First-principles data

Formula; Space group; Functional; Result; measured
eulytite (bismuth orthosilicate); -; PBE0; "G (polycrystalline average) 54.2 GPa; E (polycrystalline average) 123 GPa; Poisson's ratio of a randomly oriented polycrystal 0.139; C11 131 GPa; C12 19.8 GPa; C13 19.8 GPa"; -
2H-MoSe2; P63/mmc; HSE06+D3; "G (polycrystalline average) 53.7 GPa; E (polycrystalline average) 128 GPa; Poisson's ratio of a randomly oriented polycrystal 0.190; C11 220 GPa; C12 47.7 GPa; C13 16.5 GPa"; C11 191 GPa (single crystal, micro-Brillouin light scattering), C12 49 GPa (single crystal, micro-Brillouin light scattering)
ytterbium(II) telluride; Fm-3m; SCAN; "G (polycrystalline average) 29.8 GPa; E (polycrystalline average) 72.1 GPa; Poisson's ratio of a randomly oriented polycrystal 0.209; C11 112 GPa; C12 6.1 GPa; C13 6.1 GPa"; -
mullite-type BiMn2O5; -; vdW-DF3-opt2; "G (polycrystalline average) 73.0 GPa; E (polycrystalline average) 189 GPa; Poisson's ratio of a randomly oriented polycrystal 0.293; C11 177 GPa; C12 108 GPa; C13 98.8 GPa"; -
B1 rubidium fluoride; -; r²SCAN0; "G (polycrystalline average) 14.6 GPa; E (polycrystalline average) 37.8 GPa; Poisson's ratio of a randomly oriented polycrystal 0.298; C11 66.4 GPa; C12 13.7 GPa; C13 13.7 GPa"; shear modulus 12.84 GPa (rock salt, 295 K, Hill average of single-crystal constants, ultrasonic pulse), Young's modulus 33.35 GPa (NaCl structure, polycrystal, 298 K, Voigt-Reuss-Hill average of single-crystal constants, from single-crystal elastic constants), Poisson's ratio 0.276 (298.15 K), C11 55.2 GPa (NaCl type, single crystal, 298 K), C12 12.5 GPa (rock salt, single crystal)
chalcopyrite zinc silicon diphosphide; -; r2SCAN meta-GGA; "G (polycrystalline average) 59.9 GPa; E (polycrystalline average) 148 GPa; Poisson's ratio of a randomly oriented polycrystal 0.236; C11 149 GPa; C12 62.2 GPa; C13 67.9 GPa"; -
hexagonal WC; P-6m2; r²SCAN+D3; "G (polycrystalline average) 303 GPa; E (polycrystalline average) 731 GPa; Poisson's ratio of a randomly oriented polycrystal 0.205; C11 751 GPa; C12 248 GPa; C13 178 GPa"; shear modulus 274 GPa (δ-WC, hexagonal), Young's modulus 696 GPa (simple hexagonal), Poisson's ratio 0.22 (298 K), C11 720 GPa (single crystal), C12 254 GPa (single crystal), C13 267 GPa (single crystal)
calcium dihydroxide; P-3m1; vdW-DF-cx; "G (polycrystalline average) 22.8 GPa; E (polycrystalline average) 56.9 GPa; Poisson's ratio of a randomly oriented polycrystal 0.247; C11 106 GPa; C12 33.0 GPa; C13 12.1 GPa"; shear modulus 21.2 GPa (single crystal, Brillouin scattering), Young's modulus 38 GPa, Poisson's ratio 0.23 (single crystal, Brillouin scattering), C11 102 GPa (portlandite, single crystal, Brillouin spectroscopy), C12 30.2 GPa (single crystal, Brillouin scattering), C13 8.4 GPa (single crystal, Brillouin scattering)
NdB6; Pm-3m; B3LYP; "G (polycrystalline average) 109 GPa; E (polycrystalline average) 271 GPa; Poisson's ratio of a randomly oriented polycrystal 0.243; C11 465 GPa; C12 31.4 GPa; C13 31.4 GPa"; C11 469 GPa (single crystal, 200 K, ultrasonic), C12 73 GPa (single crystal, 200 K, ultrasonic)
infinite-layer LaNiO2; -; HSE06 hybrid DFT; "G (polycrystalline average) 71.4 GPa; E (polycrystalline average) 186 GPa; Poisson's ratio of a randomly oriented polycrystal 0.302; C11 325 GPa; C12 140 GPa; C13 58.6 GPa"; -
body-centered cubic elemental potassium; -; HSE06+D3; "G (polycrystalline average) 1.66 GPa; E (polycrystalline average) 4.42 GPa; Poisson's ratio of a randomly oriented polycrystal 0.327; C11 5.0 GPa; C12 3.9 GPa; C13 3.9 GPa"; shear modulus 1.3 GPa (bcc), Young's modulus 3.5 GPa (bcc, 83 K), Poisson's ratio 0.35 (bcc, 298 K, annealed), C11 3.7 GPa (300 K), C12 3.153 GPa (single crystal)
antifluorite Mg2Ge; Fm-3m; BLYP; "G (polycrystalline average) 40.6 GPa; E (polycrystalline average) 93.8 GPa; Poisson's ratio of a randomly oriented polycrystal 0.156; C11 102 GPa; C12 17.0 GPa; C13 17.0 GPa"; shear modulus 46.9 GPa (single crystal, isotropic average of measured single-crystal elastic constants), C11 118 GPa (single crystal, 298 K, adiabatic), C12 23 GPa (single crystal, 298 K, adiabatic)
MgCu2-type GdAl2; -; optB88-vdW; "G (polycrystalline average) 57.3 GPa; E (polycrystalline average) 137 GPa; Poisson's ratio of a randomly oriented polycrystal 0.195; C11 158 GPa; C12 33.5 GPa; C13 33.5 GPa"; C11 161 GPa, C12 34.92 GPa (4 K, measured elastic constants)
rubidium calcium trifluoride; Pm-3m; r2SCAN meta-GGA; "G (polycrystalline average) 29.9 GPa; E (polycrystalline average) 76.0 GPa; C11 122 GPa; C12 21.9 GPa; C13 21.9 GPa; C33 122 GPa"; shear modulus 27.28 GPa (cubic perovskite, 298 K, Hill average of measured single-crystal elastic constants, ultrasonic pulse)
L12 FeNi3; -; DFT (PBEsol); "G (polycrystalline average) 110 GPa; E (polycrystalline average) 283 GPa; Poisson's ratio of a randomly oriented polycrystal 0.291; C11 317 GPa; C12 180 GPa; C13 180 GPa"; C11 246 GPa (298 K), C12 148 GPa (298 K)
MgCr2O4; Cmcm; PBE0; "G (polycrystalline average) 106 GPa; E (polycrystalline average) 271 GPa; Poisson's ratio of a randomly oriented polycrystal 0.280; C11 416 GPa; C12 116 GPa; C13 73.6 GPa"; -
hP12-tungsten diboride; -; BEEF-vdW; "G (polycrystalline average) 224 GPa; E (polycrystalline average) 545 GPa; Poisson's ratio of a randomly oriented polycrystal 0.218; C11 596 GPa; C12 146 GPa; C13 188 GPa"; -
β-palladium monohydride; -; PBE+D3; "G (polycrystalline average) 47.4 GPa; E (polycrystalline average) 131 GPa; Poisson's ratio of a randomly oriented polycrystal 0.386; C11 229 GPa; C12 173 GPa; C13 173 GPa"; -
Mo2BC; Cmcm; r²SCAN+D4; "G (polycrystalline average) 201 GPa; E (polycrystalline average) 504 GPa; Poisson's ratio of a randomly oriented polycrystal 0.253; C11 570 GPa; C12 214 GPa; C13 226 GPa"; Young's modulus 460 GPa (orthorhombic)
monoclinic Cu2GeS3; Cc; HSE06+D3; "G (polycrystalline average) 35.9 GPa; E (polycrystalline average) 94.5 GPa; Poisson's ratio of a randomly oriented polycrystal 0.316; C11 144 GPa; C12 59.9 GPa; C13 51.9 GPa"; -
orthorhombic calcium zirconium trioxide; -; SCAN; "G (polycrystalline average) 95.7 GPa; E (polycrystalline average) 241 GPa; Poisson's ratio of a randomly oriented polycrystal 0.259; C11 319 GPa; C12 92.3 GPa; C13 123 GPa"; Young's modulus 180 GPa (ceramic)
rock-salt muriate of potash; -; SCAN; "G (polycrystalline average) 11.5 GPa; E (polycrystalline average) 29.2 GPa; Poisson's ratio of a randomly oriented polycrystal 0.273; C11 51.6 GPa; C12 6.4 GPa; C13 6.4 GPa"; shear modulus 9.44 GPa (rock salt, 295 K, Hill average from single-crystal elastic constants, ultrasonic pulse), Young's modulus 25 GPa (cubic, 293 K, polycrystal average from single-crystal data), Poisson's ratio 0.277 (isotropic average of measured elastic constants), C11 40.5 GPa (sylvite, single crystal, 298 K), C12 6.6 GPa (single crystal, 300 K)
rock-salt tantalum(IV) carbide; -; r²SCANh; "G (polycrystalline average) 242 GPa; E (polycrystalline average) 590 GPa; Poisson's ratio of a randomly oriented polycrystal 0.219; C11 786 GPa; C12 132 GPa; C13 132 GPa"; shear modulus 221 GPa, Young's modulus 560 GPa, Poisson's ratio 0.24 (298 K), C11 595 GPa (B1, single crystal, ultrasonics), C12 150 GPa (B1, single crystal, neutron data)
HgTe; F-43m; optB86b-vdW; "G (polycrystalline average) 11.9 GPa; E (polycrystalline average) 32.3 GPa; Poisson's ratio of a randomly oriented polycrystal 0.360; C11 47.0 GPa; C12 34.2 GPa; C13 34.2 GPa"; shear modulus 14.7 GPa, Young's modulus 39.4 GPa (290 K, Hill average from single-crystal stiffnesses), Poisson's ratio 0.344 (isotropic average of measured elastic constants), C11 54.8 GPa (zincblende, 290 K), C12 38.1 GPa (zincblende, 290 K)
TaV2 Laves phase; Fd-3m; DFT (PBE); "G (polycrystalline average) 34.3 GPa; E (polycrystalline average) 97.4 GPa; Poisson's ratio of a randomly oriented polycrystal 0.418; C11 256 GPa; C12 168 GPa; C13 168 GPa"; "shear modulus 47.8 GPa (10 K, resonant ultrasound spectroscopy), Poisson's ratio 0.375 (300 K, resonant ultrasound spectroscopy); TaV2 (alloy, Im-3m): Young's modulus 143.8 GPa (295 K, resonant ultrasound spectroscopy)"
CsCl-type thallium monochloride; -; revTPSS; "G (polycrystalline average) 12.4 GPa; E (polycrystalline average) 32.2 GPa; Poisson's ratio of a randomly oriented polycrystal 0.301; C11 44.8 GPa; C12 18.1 GPa; C13 18.1 GPa"; shear modulus 9.2 GPa, Young's modulus 24 GPa, Poisson's ratio 0.33 (CsCl type, 300 K, Hill average from single-crystal constants, ultrasonic pulse), C11 40.3 GPa (cubic, single crystal, 298 K), C12 15.3 GPa (single crystal)
Ta2AlC MAX phase; P63/mmc; HSEsol; "G (polycrystalline average) 134 GPa; E (polycrystalline average) 332 GPa; Poisson's ratio of a randomly oriented polycrystal 0.240; C11 363 GPa; C12 138 GPa; C13 137 GPa"; shear modulus 121 GPa (polycrystal, experiment), Young's modulus 292 GPa (211 MAX phase), Poisson's ratio 0.2 (211 MAX phase)
terbium iron garnet (TbIG); -; revPBE; "G (polycrystalline average) 64.2 GPa; E (polycrystalline average) 167 GPa; Poisson's ratio of a randomly oriented polycrystal 0.298; C11 222 GPa; C12 95.7 GPa; C13 95.7 GPa"; -
α-Sr3(PO4)2; R-3m; DFT-LDA; "G (polycrystalline average) 56.2 GPa; E (polycrystalline average) 144 GPa; Poisson's ratio of a randomly oriented polycrystal 0.282; C11 175 GPa; C12 71.4 GPa; C13 67.5 GPa"; -
rock-salt zirconium(III) nitride; -; r²SCANh; "G (polycrystalline average) 162 GPa; E (polycrystalline average) 406 GPa; Poisson's ratio of a randomly oriented polycrystal 0.251; C11 571 GPa; C12 122 GPa; C13 122 GPa"; shear modulus 159 GPa (NaCl type), Young's modulus 510 GPa (fcc), Poisson's ratio 0.25, C11 471 GPa (295 K, neutron scattering), C12 88 GPa (rock salt)
sodium bromate; P213; AM05; "G (polycrystalline average) 15.1 GPa; E (polycrystalline average) 37.3 GPa; Poisson's ratio of a randomly oriented polycrystal 0.234; C11 45.3 GPa; C12 12.5 GPa; C13 12.5 GPa"; shear modulus 16.69 GPa (cubic, single crystal, 300 K, Hill average of single-crystal constants, adiabatic, ultrasonic pulse), Poisson's ratio 0.263 (cubic, single crystal, 300 K, Hill average of single-crystal constants, adiabatic, ultrasonic pulse), C11 54.78 GPa (single crystal), C12 19.1 GPa (cubic, single crystal, 298 K)
spinel MnV2O4; -; r2SCAN meta-GGA; "G (polycrystalline average) 47.1 GPa; E (polycrystalline average) 130 GPa; Poisson's ratio of a randomly oriented polycrystal 0.378; C11 215 GPa; C12 158 GPa; C13 158 GPa"; -